First-principles data

Calculations on InAl3N4 (space group P3m1) with PBE+D3(BJ) yield a calculated largest Eg near the Fermi energy of 1.520 eV and a calculated energy gap between occupied and unoccupied states of 1.520 eV. With HSEsol, we obtain for the neutral point defect Va_{F} (1-fold site) in trigonal F12 Ga1 Rb4 V1 (space group P-3m1) (supercell size: 36 atoms) (remark: doubtful) a calculated largest Eg near the Fermi energy of 2.775 eV. With GGA-PBEsol, we obtain for a neutral Li interstitial in SnSi7C8 (space group Pm) (32-atom cell) a calculated largest Eg near the Fermi energy of 1.263 eV and a calculated energy gap between occupied and unoccupied states of 0.000 eV. With r²SCANh, we obtain for S substituting for As in Sb3AsSe3 (space group R3m) (1 in 4) (remark: doubtful) a calculated largest Eg near the Fermi energy of 1.020 eV. Calculations on the point defect Mg_{Li} in half-Heusler lithium zinc phosphide (1 out of 16) with LDA yield a calculated largest Eg near the Fermi energy of 1.166 eV and a calculated energy gap between occupied and unoccupied states of 0.000 eV. Experimentally, undoped LiZnP (F-43m) has a band gap of 2.04 eV (direct). With HSE06, we obtain for a neutral O vacancy (site 3 of 6) in MgZn5O6 (space group Cm) (36-atom cell) a calculated largest Eg near the Fermi energy of 2.877 eV and a calculated energy gap between occupied and unoccupied states of 2.877 eV. With HSEsol, we obtain for La substituting for Ca in CaF2 (space group Fm-3m) (1 in 8) a calculated largest Eg near the Fermi energy of 8.942 eV and a calculated energy gap between occupied and unoccupied states of 0.000 eV. As measured, undoped CaF2 (fluorite, Fm-3m) has a band gap of 12.0 eV. Calculations on tetragonal Hf1 O6 Pb1 Sr1 Ti1 (space group I-4) with PBE0 yield a calculated largest Eg near the Fermi energy of 4.579 eV and a calculated energy gap between occupied and unoccupied states of 4.579 eV. With HSE06@PBE, we obtain for the neutral point defect Be_{i} in SiS2-type beryllium chloride (supercell size: 30 atoms) a calculated largest Eg near the Fermi energy of 5.137 eV and a calculated energy gap between occupied and unoccupied states of 5.137 eV. With GGA-PBEsol, we obtain for a neutral Sc-on-In antisite in Sc3In2N5 (space group C2/m) (30-atom cell) a calculated largest Eg near the Fermi energy of 1.021 eV and a calculated energy gap between occupied and unoccupied states of 1.021 eV. Calculations on the point defect In_{Sn} in monoclinic Na6 S7 Sn2 (space group C2/c) (1 out of 4) with GGA-PBE yield a calculated largest Eg near the Fermi energy of 1.935 eV and a calculated energy gap between occupied and unoccupied states of 0.000 eV. Calculations on the point defect Hf_{Ti} in baddeleyite titanium dioxide (1 out of 8) with GGA-PBE yield a calculated largest Eg near the Fermi energy of 2.407 eV and a calculated energy gap between occupied and unoccupied states of 2.407 eV. As measured, undoped TiO2 (phase not stated) has a band gap of 3.3 eV. With HSE06@PBE, we obtain for the point defect F_{O} (2-fold site) in hexagonal Al2 H3 O9 P3 (space group P6_3/m) (1 out of 18) (remark: doubtful) a calculated largest Eg near the Fermi energy of 2.887 eV. Calculations on rhombohedral C6 Si5 Zr1 (space group R3) with HSE06@PBE yield a calculated largest Eg near the Fermi energy of 2.085 eV and a calculated energy gap between occupied and unoccupied states of 2.085 eV. Calculations on open-framework Si (Si24) (space group Cmcm) with HSE06 yield a calculated largest Eg near the Fermi energy of 1.060 eV and a calculated energy gap between occupied and unoccupied states of 1.060 eV. In experiments on it, the band gap is 1.35 eV (Si24, quasi-direct). Calculations on the neutral point defect Si_{Ge} in monoclinic Ge1 N2 O1 Si1 (space group Cm) (supercell size: 30 atoms) with GGA-PBEsol yield a calculated largest Eg near the Fermi energy of 3.551 eV and a calculated energy gap between occupied and unoccupied states of 3.551 eV. Calculations on Bi substituting for Te (next to 2 Cd and 2 Hg) in CdHgSTe (space group P2) (1 in 6) with PBE+D4 yield a calculated largest Eg near the Fermi energy of 0.244 eV and a calculated energy gap between occupied and unoccupied states of 0.000 eV. Calculations on the neutral point defect v_{Se} in orthorhombic tin selenide (space group Pnma) (supercell size: 32 atoms) with rVV10 yield a calculated largest Eg near the Fermi energy of 0.360 eV and a calculated energy gap between occupied and unoccupied states of 0.360 eV. In the lab, undoped SnSe (Pnma) shows a band gap of 0.9 eV (approximate). Calculations on tetragonal Cd2 S1 Se1 (space group P-4m2) with HSE06@PBE yield a calculated largest Eg near the Fermi energy of 1.492 eV and a calculated energy gap between occupied and unoccupied states of 1.492 eV. With HSE06@PBE, we obtain for the point defect O_{Cl} in orthorhombic Cl1 Cs1 F1 H1 (space group Ima2) (1 out of 8) (remark: doubtful) a calculated largest Eg near the Fermi energy of 3.610 eV. With PBE0+D3(BJ), we obtain for Ce substituting for Ge (site 5 of 5) in SiGe5N8 (space group Pm) (1 in 10) a calculated largest Eg near the Fermi energy of 3.813 eV and a calculated energy gap between occupied and unoccupied states of 3.813 eV. Calculations on orthorhombic Ga2 In1 N3 (space group Cmc2_1) with HSE06@PBE yield a calculated largest Eg near the Fermi energy of 1.995 eV and a calculated energy gap between occupied and unoccupied states of 1.995 eV. With PW91, we obtain for Zn substituting for Ga (site 1 of 4) in Ga4PAs3 (space group R3m) (25% Zn) a calculated largest Eg near the Fermi energy of 0.339 eV and a calculated energy gap between occupied and unoccupied states of 0.000 eV. When Ga4PAs3 (alloy, F-43m) is measured, the band gap is 1.72 eV (film, photoluminescence). Calculations on the neutral point defect v_{O} (next to 2 Al and 1 Ge) in monoclinic Al4 Ge1 O8 (space group C2/m) (supercell size: 26 atoms) with PBEsol+D3(BJ) yield a calculated largest Eg near the Fermi energy of 2.481 eV and a calculated energy gap between occupied and unoccupied states of 2.481 eV.